r2SCAN meta-GGA predicts that Hg4PoTe3 (Pm-3m, cubic) has a mass density of 10.04 g/cm³, a mean distance to the closest neighbouring atom of 3.066 Å, a lattice parameter a of 6.131 Å, a mean separation ⟨d⟩ between polonium and its 6 closest neighbors of 3.066 Å and a mean separation ⟨d⟩ between tellurium and its 6 closest neighbors of 3.066 Å. rev-vdW-DF2 predicts that Rh2Pt7 (P-31m, trigonal) has a D(E) averaged from about 0.4 eV below to about 0.4 eV above EF of 1.573 states/eV per atom. mBEEF predicts that a Li substitutional on Ni (Li_Ni) (site 1 of 2) in Ni3Au (I4/mmm, tetragonal) (doped with 16.7% lithium) has a D(E) averaged from about 0.4 eV below to about 0.4 eV above EF of 0.624 states/eV per atom, a DOS spin polarization near EF of -55.04 %, a total magnetization of the cell of 3.715 μB and a largest atomic spin magnetic moment of 0.827 μB. DFT-LDA gives a (110)-oriented surface of hafnium oxide (HfO2) (C2/m, monoclinic) (8.9 Å slab) a valence band maximum below the vacuum level of 7.51 eV. r2SCAN meta-GGA predicts that a neutral In monovacancy (V_In) (10-fold site) in In10Sn4Bi (I4/m, tetragonal) (30-atom supercell, referenced to the pure elements) (remark: doubtful) has an E_f of -0.08 eV. BLYP predicts that a neutral Se monovacancy (V_Se) in Ag3SeF2 (Immm, orthorhombic) (30-atom supercell, referenced to the pure elements) (remark: doubtful: it includes the strain energy of another functional's geometry) has an E_f of -0.06 eV. DFT (PBEsol) gives the (100) surface of W7Mo5 (C2/m) (13.3 Å film) a work function φ of 4.74 eV. HSE06 hybrid DFT predicts that In3AsSSe2 (Pmn2_1, orthorhombic) has a computed maximum gap around the Fermi energy of 1.059 eV and a computed E_LUMO − E_HOMO of 1.059 eV. HSE06 hybrid DFT gives a (110) thin film of LaY4Au5 (~10 Å thick, outermost Au replaced by Ag) a computed E_gap of 0.00 eV. WC predicts that a (100)-oriented surface of W2Pt4Ni3 (C2/m, monoclinic) (8.1 Å slab) has a work function φ of 4.02 eV. MACE-MPA-0 (machine-learned potential) predicts that a (001)-oriented surface of VCr2Pt8 (Immm, orthorhombic) (5.8 Å slab) has a surface energy per unit area of 1.83 J m-2. r2SCAN meta-GGA predicts that a (100)-oriented surface of Au4InSi (P-1, triclinic) (4.5 Å slab) (remark: doubtful) has a D(E) averaged from about 0.2 eV below to about 0.2 eV above EF of 0.350 states/eV per atom. r2SCAN+SOC gives a (110)-oriented surface of SrY4In5 (P4/mmm, tetragonal) (10.6 Å slab) (remark: doubtful: it includes the strain energy of another functional's geometry) a surface energy per unit area of 0.83 J m-2. DFT-LDA gives a (110)-oriented surface of AgIn5 (P4/mmm, tetragonal) (4.6 Å slab) (remark: doubtful: it includes the strain energy of another functional's geometry) a surface energy per unit area of 0.72 J m-2. HSE06 hybrid DFT gives a (111)-oriented surface of Ti6In2N (Fm-3m, cubic) (9.5 Å slab) a D(E) averaged from about 0.2 eV below to about 0.2 eV above EF of 0.613 states/eV per atom. GLLB-SC gives a 2D sheet of scandium thiophosphate (ScPS4) (P-1, triclinic) (1-layer) a hole effective mass (harmonic mean over directions) of 1.667 m₀. DFT (PBEsol) gives TaCrGe (P-62m, hexagonal) an enthalpy of formation of -0.28 eV/atom. DFT (PBEsol) gives a (110)-oriented surface of CaZrIr2 (P4/mmm, tetragonal) (9.1 Å slab) (remark: doubtful) a D(E) averaged from about 0.2 eV below to about 0.2 eV above EF of 0.865 states/eV per atom. r2SCAN+SOC predicts that a neutral interstitial Cu atom (Cu_i) in Cd2ZnTe3 (P1, triclinic) (36-atom supercell, referenced to the pure elements) (remark: doubtful: it includes the strain energy of another functional's geometry) has an E_f of 2.27 eV. r2SCAN+rVV10 gives ScBN2 (C2/m, monoclinic) (remark: doubtful: it includes the strain energy of another functional's geometry) an enthalpy of formation of -1.36 eV/atom. r2SCAN meta-GGA predicts that the (100) surface of Sc3Pd2 (P4/mbm) (10.9 Å film) has a D(E) averaged from about 0.2 eV below to about 0.2 eV above EF of 1.029 states/eV per atom. r2SCAN meta-GGA predicts that SrAg2TeS (Cmcm) has an enthalpy of formation of -0.88 eV/atom. HSE06+D3(BJ) predicts that a neutral Se monovacancy (V_Se) (site 3 of 8) in Ta2Sn3S2Se8 (P3m1, trigonal) (simulation box of 45 atoms) (remark: doubtful: the cells may differ in a second way, such as a distortion that only some of them made, so their differences needn't come from the stated change) has a D(E) averaged from about 0.4 eV below to about 0.4 eV above EF of 0.140 states/eV per atom. vdW-DF-cx predicts that a Cu substitutional on Zn (Cu_Zn) (next to 4 Ru and 8 Zn) in RuAg2Zn5 (C2/m, monoclinic) (sublattice concentration 1/20) (remark: doubtful: it includes the strain energy of another functional's geometry) has a substitutional energy of 0.07 eV. r2SCAN meta-GGA gives a neutral Mg monovacancy (V_Mg) in MgCdHg2Se4 (P3m1, trigonal) (simulation box of 32 atoms) an average outward relaxation of the first-neighbor shell around the defect of -0.067 Å and a displacement d_max of the most displaced host atom of 0.186 Å. optB86b-vdW predicts that a Rh substitutional on Sr (Rh_Sr) (17-fold site) in β-strontium orthosilicate (sublattice concentration 1/8) has a total magnetization of the cell of 3 μB and a largest atomic spin magnetic moment of 2.180 μB. mBEEF predicts that a neutral Ti monovacancy (V_Ti) (6-fold site) in Ti6AuAs2 (P31m, trigonal) (simulation box of 27 atoms) has a D(E) averaged from about 0.4 eV below to about 0.4 eV above EF of 0.860 states/eV per atom. PBEsol+DMFT predicts that a Sr substitutional on Ba (Sr_Ba) in BaMnCO3F2 (P6_3/m, hexagonal) (sublattice concentration 1/6) has a maximum long-time d-shell magnetic moment in the paramagnetic phase of 4.879 μB and a maximum instantaneous local moment of a d shell of 4.891 μB. rev-vdW-DF2 predicts that a (100)-oriented surface of zirconium diselenide (ZrSe2) (Pca2_1, orthorhombic) (6.7 Å slab) has a computed minimum direct band gap of 0.922 eV. As measured, bulk ZrSe2 (P-3m1) has a smallest direct gap of 1.61 eV. MACE-MPA-0 (machine-learned potential) predicts that a Zn substitutional on Sc (Zn_Sc) in rock-salt scandium monosulfide (Fm-3m, cubic) (sublattice concentration 1/16) has a substitutional energy of 3.01 eV. DD-r2SCANH predicts that a S substitutional on O (S_O) (4-fold site) in RbScSe2O6 (P6_3mc, hexagonal) (sublattice concentration 1/24) has a computed maximum gap around the Fermi energy of 6.190 eV and a computed E_LUMO − E_HOMO of 6.190 eV. Experiment gives undoped RbScSe2O6 (P63mc) an optical gap of 4.9 eV (298 K, UV-vis diffuse reflectance). HSE06 hybrid DFT predicts that tavorite VPO4F (remark: doubtful) has a computed maximum gap around the Fermi energy of 2.866 eV.